First-principles data

At the r²SCAN+rVV10 level, monoclinic Ni2K2Cs4O7 (C2/m, #12) shows a D_calc of 4.55 g/cm3, an energy relative to competing phases of 37 meV per atom and a crystal binding energy relative to isolated atoms of 3.63 eV atom⁻¹.
According to r²SCAN+rVV10, tetragonal UAsSe (P4/nmm, #129) (remark: the magnetic order is undecided) has a highest magnetic moment on any atom of 2.39 μB, a magnetization of 0.45 T, a magnitude of the spin polarisation P at the Fermi energy of 74 % and an E(lowest non-FM order) − E(FM) of 1 meV per magnetic atom. As measured, UAsSe (P4/nmm) has an ordered moment of 1.5 μB (ZrSiS type, for U) and a saturation moment per atom of 0.43 μB (4.2 K, spontaneous moment from easy-axis magnetisation).
At the r²SCAN+rVV10 level, InVO4 (Cmcm) shows an atomic volume of 13.3 Å3/atom. Measurements on it find a volume of 13.53 Å³/atom (diffraction).
According to DFT (r2SCAN), tetragonal HgSrSbF (P4/nmm, #129) has a magnetization M of 0.00 μ_B/atom.
At the DFT (r2SCAN) level, rhombohedral TaRbF6 (R-3m, #166) shows an E_f of -3.52 eV atom⁻¹.
At the DFT (PBE) level, cubic Ge3As4O12 (P-43m, #215) shows a D_calc of 2.45 g/cm3, an energy relative to competing phases of 91 meV per atom and a crystal binding energy relative to isolated atoms of 4.48 eV atom⁻¹.
At the DFT (PBE) level, hexagonal Ti2HoB6 (P6/mmm, #191) (remark: 4f levels left out) shows a calculated electronic band gap of 0.00 eV.
At the DFT (r2SCAN) level, anticotunnite Li2S shows a magnetization M of 0.00 μ_B/atom.
According to hybrid DFT (HSE06), tetragonal Al2Os3Ge3 (P-4n2, #118) has a calculated direct band gap of 1.57 eV.
According to PBEsol, at 300 K with vibrations, orthorhombic Ba3Cs2GeCl4 (Immm, #71) has a finite-temperature volume V at 300 K (DFT-PBEsol, vibrations included) of 38.15 Å3/atom.
At the PBE0 level, CaThF6 (P-6m2) shows a calculated electronic band gap of 8.64 eV.
According to DFT (PBE), cubic Rh5Sm (F-43m, #216) has an atomic volume of 16.8 Å3/atom.